crystal  symmetry  method  cell volume per atom [Å³ per atom]  lab value
hexagonal PdLi  P-6m2, No. 187  PET-MAD-S 1.6 (machine-learned potential)  14  volume 13.70 Å³/atom (diffraction)